Computed values

[r²SCAN] hexagonal GaAl2C (space group No. 194): volume = 13.3 A^3/atom
[r²SCAN+rVV10] Th(TeO3)2 (space group P21/c): volume = 15.8 A^3/atom
[r²SCAN] Hf3CuBe2Ge3 (space group P-62m): volume = 15.2 A^3/atom
[r²SCAN+rVV10] Na4SnP6O18 (space group P1): volume = 12.9 A^3/atom
[HSEsol] tetragonal ScAlTeO6 (space group No. 102): volume = 10.4 A^3/atom
[rev-vdW-DF2] MgH2 (space group Cmce): volume = 11.6 A^3/atom [experiment: MgH2 (P42/mnm): volume = 10.27 Å³/atom (diffraction)]
[r²SCAN] Bi2Se2S (space group P-3m1): volume = 29.6 A^3/atom
[r²SCAN] hexagonal Rb3Ba2Cu2 (space group No. 187): volume = 56.0 A^3/atom
[r²SCANh] SrBe(CN2)2 (space group Ccce): volume = 11.4 A^3/atom
[r²SCAN0] triclinic Rb3Ba2W2O8(AsO4) (space group No. 2): volume = 20.6 A^3/atom
[r²SCAN+U] rhombohedral Cs5Tl3Ni8Cr12O48 (space group No. 146): volume = 14.7 A^3/atom
[r²SCAN+U] trigonal CaV2O6 (space group No. 149): volume = 16.8 A^3/atom
[r²SCAN] La3CrS6 (space group Pnnm): volume = 22.7 A^3/atom
[r²SCAN+rVV10] AgRhSe2 (space group R3m): volume = 20.5 A^3/atom
[r²SCAN+rVV10] WB2S4 (space group R3m): volume = 15.6 A^3/atom
[r²SCAN] monoclinic CaBi2O4 (space group No. 15): volume = 17.7 A^3/atom